First-principles data

compound	symmetry	functional	remark	result	observed
Sc5Cl8	C2/m	r2SCAN+rVV10//rev-vdW-DF2	not checked against measurements; has imaginary modes; open d shells are described poorly without a U; counts from a magnetic state of an element, which rev-vdW-DF2 finds nonmagnetic	formation energy from the elements -2.1 eV/atom	-
CNb₂	Pnma	optB88-vdW//rev-vdW-DF2	not checked against measurements	formation energy from the elements -0.5 eV/atom	CNb2 (β): formation enthalpy = -195 kJ/mol (298.15 K)
WI2	Cmce	RPBE//rev-vdW-DF2	not checked against measurements	formation energy from the elements (from solid W and I₂ gas) -0.2 eV/atom	-
B13N2	R-3m	rev-vdW-DF2	not checked against measurements; has imaginary modes	formation energy from the elements (from α-boron and N₂ gas) -0.2 eV/atom	-
CNb	Fm3̄m	optB86b-vdW on r2SCAN geometries	-	formation energy from the elements (against diamond) -0.7 eV/atom	-
gamma-brass Al₄Cu₉	-	RPBE//rev-vdW-DF2	-	formation energy from the elements -0.2 eV/atom	formation enthalpy = -294 kJ/mol (298 K)
C54-Si₂Ti	-	RPA@PBEsol//rev-vdW-DF2	not checked against measurements	formation energy from the elements -0.5 eV/atom	formation enthalpy = -160 kJ/mol (mass spectrometry)
oxyvanite (O₅V₃)	-	r2SCAN+rVV10//rev-vdW-DF2	not checked against measurements; open d shells are described poorly without a U	formation energy from the elements -2.7 eV/atom	O5V3 (P2/c): formation enthalpy = -1933 kJ/mol, or -2.5043 eV/atom (298 K)